t-ZrO₂, (100) plane strained biaxially by +1% by r2SCAN -> c lattice constant 5.278 Å, crystallographic density D_x 5.958 g cm⁻³, mean NN distance 2.072 Å, distance from zirconium to the closest atom in its first coordination shell 2.067 Å, d_max from Zr to its first coordination shell 2.083 Å, strain perpendicular to the (100) plane -0.762 % [expt.: unstrained ZrO2 (tetragonal, P42/nmc): a = 3.596, c = 5.189 Å, density = 6.1 g/cm³ (theoretical density)]
NiSn in P2₁/m, fixed CuSn cell by SevenNet-l3i5 (machine-learned potential) (remark: without LO-TO splitting) -> top zone-centre optical mode 159 cm-1
Sc3Ru2Cu in P4/mmm by PET-MAD-S 1.6 (machine-learned potential) -> E_f -0.6 eV atom⁻¹
Ca₂FeCo₃Si₂P₂ in C2, (001) plane strained biaxially by +2.4% by r2SCAN -> unit-cell edge length a 5.525 Å, b 10.03 Å, c lattice constant 5.349 Å, crystallographic density D_x 4.827 g cm⁻³, mean NN distance 2.373 Å, distance from iron to the closest atom in its first coordination shell 2.197 Å
WRh2Cu in Fmmm by optB88-vdW -> average volume per atom 14 Å3/atom
Fe₂Al₃ in P3̄m1, fixed Fe₂Ga₃ cell by r2SCAN -> DOS near E_F (about ±0.2 eV) 0.412 states/eV per atom, spin polarisation near the Fermi level -42.86 %, largest local magnetic moment (spin contribution) 2.337 μ_B
AgAuBr2Cl2 in P-1, -4.5% biaxial strain in the (001) plane by rVV10 -> calculated E_gap 0.2 eV
Cu₂Si in Fm3̄m by WC -> E_f 0.2 eV atom⁻¹
TiSi2-type TiGe₂, (100) plane strained biaxially by -2% by HSE06 -> average volume per atom 15 Å3/atom [expt.: unstrained TiGe2 (Fddd): volume = 15.97 Å³/atom (diffraction)]
Ge₅Si₂C in P3m1, under uniaxial strain of +0.75% in the [112̄0] direction by HISS -> calculated E_gap 0.0 eV
Be₂PN₃ in Cmc2₁, at 5 GPa by r2SCAN -> lowest zone-center optical phonon frequency (negative if imaginary) 332.8 cm-1, average high-frequency dielectric constant 4.336, long-wavelength refractive index n_∞ averaged over polarisation directions 2.082
VMo₂TaS₈ in Pmm2, shear strain of +3% between the [010] and [100] directions by r²SCAN+rVV10+SOC -> DOS near E_F (about ±0.4 eV) 0.463 states/eV per atom
Ba2CaZnO4 in Cmmm by LDA -> E_f -2.5 eV atom⁻¹
Hf₃TaN₃ in R3m by r2SCAN -> DOS near E_F (about ±0.2 eV) 0.385 states/eV per atom
In3Ga2As5 in Imm2 by PBEsol -> Debye temperature Θ_D from the average sound velocity 268.4 K
Mg₂YPt₂ in I4/mmm by LDA -> lowest zone-center optical phonon frequency (negative if imaginary) 84.72 cm-1